{"formula": "orthorhombic AgCu₂GaS₄", "sg": "No. 31", "xc": "TPSS", "D(E) averaged from about 0.4 eV below to about 0.4 eV above EF [states/eV per atom]": 0.669}
{"formula": "tetragonal ZrNbV₂N₄", "sg": "No. 123", "xc": "hybrid DFT (HSE06)", "theoretical band gap [eV]": 0.0}
{"formula": "monoclinic Nb₂PdSe₄", "sg": "No. 12", "xc": "DFT (PBEsol)", "Debye temperature ΘD from the average sound velocity [K]": 276.0}
{"formula": "orthorhombic Zr₄InBi", "sg": "No. 65", "xc": "DFT (PBEsol)", "ΔEf [eV per atom]": -0.3}
{"formula": "orthorhombic Pb₅Se₄Te", "sg": "No. 71", "xc": "DFT (PBEsol)", "ΔEf [eV per atom]": -0.5}
{"formula": "anti-CdI2-type tantalum hemicarbide", "xc": "DFT (PBEsol)", "Debye temperature ΘD from the average sound velocity [K]": 433.2}
{"formula": "rhombohedral NaInSe₂", "sg": "No. 166", "xc": "DFT (PBEsol)", "mean atomic volume [Å3/atom]": 24, "experiment": "volume 23.79 Å³/atom (diffraction)"}
{"formula": "rhombohedral Ir₃PbB", "sg": "No. 166", "xc": "MACE-MPA-0 (machine-learned potential)", "Hill shear modulus [GPa]": 80.12, "aggregate Young's modulus Y (VRH) [GPa]": 214.0, "C11 [GPa]": 362.0, "C12 [GPa]": 187.2, "C13 [GPa]": 139.7, "C33 [GPa]": 309.8}
{"formula": "tetragonal NaAlSe₂", "sg": "No. 122", "case": "uniaxial strain ∥ [110]: -1.6%", "xc": "SCAN+rVV10", "electron effective mass m* [m_e]": 0.24}
{"formula": "rhombohedral Re₃SnS₄Te₄", "sg": "No. 160", "xc": "MACE-MPA-0 (machine-learned potential)", "incompressibility [GPa]": 25}
{"formula": "orthorhombic AuSbTe₂", "sg": "No. 65", "xc": "DFT (r2SCAN)", "remark": "doubtful", "mean Fermi speed [10⁵ m/s]": 8.903}
{"formula": "monoclinic C₂₄H₁₆S₂", "sg": "No. 14", "case": "at p = 1 GPa", "xc": "SCC-DFTB+LJ (tight binding)", "remark": "doubtful", "orientationally averaged effective hole mass (harmonic average) [m_e]": 5.872}
{"formula": "hexagonal Sc₂V₃Fe", "sg": "No. 194", "xc": "DFT (r2SCAN)", "mean atomic volume [Å3/atom]": 16}
{"formula": "Sr2YVO6", "sg": "P21/c", "case": "at 8 GPa", "xc": "DFT (PBEsol)", "remark": "doubtful", "electron effective mass m* [m_e]": 0.92}
{"formula": "monoclinic Sr₂CuP₂O₈", "sg": "No. 12", "xc": "DFT (LDA)", "largest atomic spin magnetic moment [μ_B]": 0.191}
{"formula": "TiCu3", "sg": "Pmmn", "xc": "DFT (PBEsol)", "optical reflectance for 589 nm light [%]": 52.37, "index of refraction n for 589 nm light": 3.098, "absorption index k at 589 nm": 3.037, "index of refraction n for 193 nm light": 1.533, "absorption index k at 193 nm": 1.877}
{"formula": "trigonal InAl₂NAs₂", "sg": "No. 156", "xc": "DFT (r2SCAN)", "ΔEf [eV per atom]": -0.3}
{"formula": "orthorhombic Co₂Pt₆Ni", "sg": "No. 69", "xc": "PET-OMat-S (machine-learned potential)", "remark": "without LO-TO splitting", "highest phonon wavenumber at q = 0 (without LO–TO splitting) [cm⁻¹]": 238}
{"formula": "Mg7S5Se2", "sg": "R-3m", "case": "-0.8% biaxial strain in the (0001) plane", "xc": "DFT (r2SCAN)", "orientationally averaged effective hole mass (harmonic average) [m_e]": 0.549, "strain-induced change in total energy [meV/atom]": 1.335, "mean in-plane stress σ∥ (positive = tensile) [GPa]": -1.416}
{"formula": "triclinic Li₂InAlSSe₃", "sg": "No. 1", "xc": "DFT (LDA)", "electron effective mass m* [m_e]": 0.26}
{"formula": "tetragonal ScMnAsO", "sg": "No. 129", "case": "AFM ↑↑↓↓", "xc": "HSE03", "largest atomic spin magnetic moment [μ_B]": 3.747}
{"formula": "tetragonal lithium orthoantimonate (Li₃SbO₄)", "sg": "No. 139", "case": "with the lattice vectors of Li₃UO₄", "xc": "TM", "remark": "doubtful", "orientationally averaged effective hole mass (harmonic average) [m_e]": 1.940}
{"formula": "trigonal Ti₇W₆O₃₀", "sg": "No. 143", "xc": "MACE-MPA-0 (machine-learned potential)", "remark": "without LO-TO splitting", "highest phonon wavenumber at q = 0 (without LO–TO splitting) [cm⁻¹]": 936}
{"formula": "tetragonal MnFe₄Co₂Ni", "sg": "No. 139", "xc": "DFT (r2SCAN)", "ΔEf [eV per atom]": -0.1}